Calculated properties

When Al2MnWO8 in Cmmm, orthorhombic is calculated with PBEsol, the largest local spin magnetic moment μ_spin is 2.450 μ_B. When a 2D form of VSe2 in P-6m2, hexagonal (3-layer) is calculated with r2SCAN+D3(BJ), the largest local spin magnetic moment μ_spin is 1.107 μ_B. We ran HISS on elpasolite Cs2NaUCl6 and found that its largest local spin magnetic moment μ_spin is 2.694 μ_B. When In2MnTeO8 in Cmmm, orthorhombic is calculated with r2SCAN+rVV10, the largest local spin magnetic moment μ_spin is 2.628 μ_B. We ran HISS on Ca3MnN4 in Pmn21, orthorhombic and found that its largest local spin magnetic moment μ_spin is 1.145 μ_B. We ran HSE06 on sigma-Ni2P2O7 (remark: not the ground state) and found that its largest local spin magnetic moment μ_spin is 1.783 μ_B. When Mn substituting for Mo in Ti4MoCu3 in P4/mmm (1 in 4) is calculated with SOGGA11 (remark: doubtful), the largest local spin magnetic moment μ_spin is 0.477 μ_B. When BaV3O8 in P21/m, monoclinic is calculated with HLE16, the largest local spin magnetic moment μ_spin is 1.288 μ_B. When Ga substituting for Hg in HgB4O7 in Pmn21 (1 in 4) is calculated with r²SCAN (remark: doubtful: two programs disagree under PBEsol), the largest local spin magnetic moment μ_spin is 0.259 μ_B. When a slab cut parallel to the (100) plane of Ba2TiSe4 (about 7 Å thick, orientation given in the ordered crystal's axes, with tellurium in place of the outermost selenium) is calculated with r²SCAN (remark: doubtful: the smearing may have much effect on the result), the largest local spin magnetic moment μ_spin is 0.280 μ_B. We ran HSE06 on rhombohedral CrCl3 and found that its largest local spin magnetic moment μ_spin is 2.776 μ_B. Measurements on it find an ordered moment of 2.86 μB (single crystal, for Cr, 5.5 K, single-crystal neutron diffraction). We ran r²SCAN on the (001) surface of Cu3Nb2O8 in P-1 (17.3 Å film) (remark: not the ground state) and found that its largest local spin magnetic moment μ_spin is 0.682 μ_B. We ran GAM on hexagonal Gd2O2S and found that its largest local spin magnetic moment μ_spin is 6.746 μ_B. As measured, it has an ordered moment of 6.78 μB (powder, for Gd, 1.8 K, magnetisation plateau above 12 T). We ran HSE06 on CrSb3Se6S2 in C2/m, monoclinic and found that its largest local spin magnetic moment μ_spin is 2.972 μ_B. When S replacing F (site 2 of 5) in K2HTiF7 in P21/m, monoclinic (sublattice concentration 1/28) is calculated with PBEsol (remark: doubtful: the result may have an error that comes from the set-up or the analysis), the largest local spin magnetic moment μ_spin is 0.409 μ_B. When PbCuF4 (1 0 0) in C2/m, monoclinic (film 11.7 angstroms in thickness) is calculated with PBEsol, the largest local spin magnetic moment μ_spin is 0.685 μ_B. When Na6CoSe4 in P63mc is calculated with PBEsol, the largest local spin magnetic moment μ_spin is 2.165 μ_B. We ran HSE06 on Ni3In in Pm-3m (remark: doubtful: the run may have ended in a false, metastable or unconverged electronic or spin state) and found that its largest local spin magnetic moment μ_spin is 0.552 μ_B. When H4FeO2Br2 in C2/m, monoclinic is calculated with r2SCAN+rVV10, the largest local spin magnetic moment μ_spin is 3.493 μ_B. We ran PBEsol on Br replacing O (site 2 of 5) in Li4MoO5 in P-1, triclinic (sublattice concentration 1/20) (remark: doubtful: differences from other cells or methods may come from unequal k-meshes, smearings or other settings) and found that its largest local spin magnetic moment μ_spin is 0.501 μ_B. When CaCoS2O8 in C2/m, monoclinic is calculated with vdW-DF2, the largest local spin magnetic moment μ_spin is 2.628 μ_B. When Ba2SrV3O9 in P-3m1 is calculated with HSE06 (remark: doubtful), the largest local spin magnetic moment μ_spin is 1.034 μ_B. When LaFe3B4O12 in R32 is calculated with PBEsol+U (remark: not the ground state), the largest local spin magnetic moment μ_spin is 4.329 μ_B. We ran r²SCAN on MoGeO4 in I41md, tetragonal (remark: doubtful: differences from other cells or methods may come from unequal k-meshes, smearings or other settings) and found that its largest local spin magnetic moment μ_spin is 1.274 μ_B.